{"compound": "Zr2Ir", "space_group": "I4/mcm", "system": "+0.5% biaxial strain in the (001) plane", "method": "DFT (LDA)", "atomic volume [Å^3/atom]": 19.3}
{"compound": "monoclinic ZnHgS2", "space_group": "Cm", "system": "-0.75% biaxial strain in the (010) plane", "method": "SevenNet-l3i5 (machine-learned potential)", "atomic volume [Å^3/atom]": 23.3}
{"compound": "TaNbRu2", "space_group": "Pmmm", "method": "DFT-PBEsol", "atomic volume [Å^3/atom]": 15.6}
{"compound": "monoclinic Zn2SO", "space_group": "Cm", "method": "MACE-MPA-0 (machine-learned potential)", "atomic volume [Å^3/atom]": 15.8}
{"compound": "hexagonal Al3Hf4C6", "space_group": "P63/mmc", "method": "DFT-PBEsol", "atomic volume [Å^3/atom]": 11.8}
{"compound": "cubic CSiO4", "space_group": "F-43m", "method": "DFT-r2SCAN", "atomic volume [Å^3/atom]": 13.3}
{"compound": "hexagonal K2S", "space_group": "P63/mmc", "method": "DFT (LDA)", "atomic volume [Å^3/atom]": 25.6, "experiment": "K2S (Fm-3m): volume 33.65 Å³/atom (diffraction)"}
{"compound": "cubic AlNb4Te8", "space_group": "F-43m", "system": "-3% biaxial strain in the (111) plane", "method": "optB88-vdW", "atomic volume [Å^3/atom]": 27.1}
{"compound": "Mn2CoO3", "space_group": "Immm", "system": "-2.4% biaxial strain in the (001) plane", "method": "rigid-ion Morse (force field)", "atomic volume [Å^3/atom]": 10.2}
{"compound": "orthorhombic Ga3InN3As", "space_group": "Amm2", "method": "DFT-PBE", "atomic volume [Å^3/atom]": 15.4}
{"compound": "monoclinic WHfO5", "space_group": "Pm", "system": "+4.5% biaxial strain in the (100) plane", "method": "DFT-PBEsol", "atomic volume [Å^3/atom]": 14.4}
{"compound": "HgS", "space_group": "P63mc", "system": "at 12 GPa", "method": "PET-MAD-S 1.6 (machine-learned potential)", "atomic volume [Å^3/atom]": 22.4, "experiment": "HgS (F-43m) at ambient pressure: volume 25.05 Å³/atom (diffraction)"}
{"compound": "rutile FeF2", "space_group": "P42/mnm", "method": "DFT-PBEsol", "atomic volume [Å^3/atom]": 12.0, "experiment": "volume 12.16 Å³/atom (diffraction)"}
{"compound": "hcp La", "system": "-1.6% biaxial strain in the (0001) plane", "method": "DFT (LDA)", "atomic volume [Å^3/atom]": 31.8, "experiment": "unstrained La (Fm-3m): volume 37.13 Å³/atom (diffraction)"}
{"compound": "monoclinic AlGa4BSb6", "space_group": "Cm", "method": "DFT-PBEsol", "atomic volume [Å^3/atom]": 26.7}
{"compound": "K2NaCl3", "space_group": "P-3m1", "method": "DFT-PBE", "atomic volume [Å^3/atom]": 28.8}
{"compound": "cubic TiCdO3", "method": "MACE-MPA-0 (machine-learned potential)", "atomic volume [Å^3/atom]": 11.8, "experiment": "volume 10.55 Å³/atom (diffraction)"}
{"compound": "β-AlLi", "system": "-2% biaxial strain in the (111) plane", "method": "DFT-PBEsol", "atomic volume [Å^3/atom]": 15.2}
{"compound": "Pt2Pd3Ge2Sn3", "space_group": "P3m1", "system": "at 2 GPa", "method": "DFT-r2SCAN", "atomic volume [Å^3/atom]": 19.7}
{"compound": "cubic Pb3Ga", "space_group": "Fm-3m", "method": "DFT-PBE", "atomic volume [Å^3/atom]": 29.5}
{"compound": "rhombohedral BiCuSe2", "space_group": "R3m", "method": "DFT-PBE", "atomic volume [Å^3/atom]": 27.8}
{"compound": "α-GaPO4", "space_group": "P3121", "method": "PET-OMAD-S (machine-learned potential)", "atomic volume [Å^3/atom]": 13.0, "experiment": "volume 12.60 Å³/atom (173 K, diffraction)"}
{"compound": "M-NbYO4", "method": "MACE-MPA-0+D3(BJ) (machine-learned potential)", "atomic volume [Å^3/atom]": 12.6, "experiment": "volume 12.22 Å³/atom (diffraction)"}
{"compound": "cubic Ru2TaTi", "space_group": "Fm-3m", "method": "PET-MAD-S 1.6 (machine-learned potential)", "atomic volume [Å^3/atom]": 15.3}
{"compound": "monoclinic Zn3HgS4", "space_group": "Pm", "system": "at 4.5 GPa", "method": "Stillinger-Weber (force field)", "atomic volume [Å^3/atom]": 20.1}
{"compound": "monoclinic AlGaP2", "space_group": "Cm", "method": "DFT-PBEsol", "atomic volume [Å^3/atom]": 20.3}
{"compound": "rhombohedral NbHfC2", "space_group": "R-3m", "method": "DFT (LDA)", "atomic volume [Å^3/atom]": 11.5}
{"compound": "NiZnTi2O6", "space_group": "R3", "system": "-3% uniaxial strain along [1-100]", "method": "DFT-PBEsol", "atomic volume [Å^3/atom]": 9.9}
{"compound": "trigonal Zn8S3Se3Te2", "space_group": "P3m1", "method": "PBE+D3", "atomic volume [Å^3/atom]": 23.4}
{"compound": "willemite-II Si3N4", "space_group": "I-43d", "method": "PBE+D3(BJ)", "atomic volume [Å^3/atom]": 9.6, "experiment": "Si3N4 (P63/m): volume 10.40 Å³/atom (295 K, diffraction)"}
{"compound": "tetragonal SnGeSeTe", "space_group": "P4mm", "system": "-1.5% uniaxial strain along [100]", "method": "DFT-PBE", "atomic volume [Å^3/atom]": 29.1}
{"compound": "orthorhombic Sn8CuAu", "space_group": "C222", "method": "SevenNet-0 (machine-learned potential)", "atomic volume [Å^3/atom]": 25.5}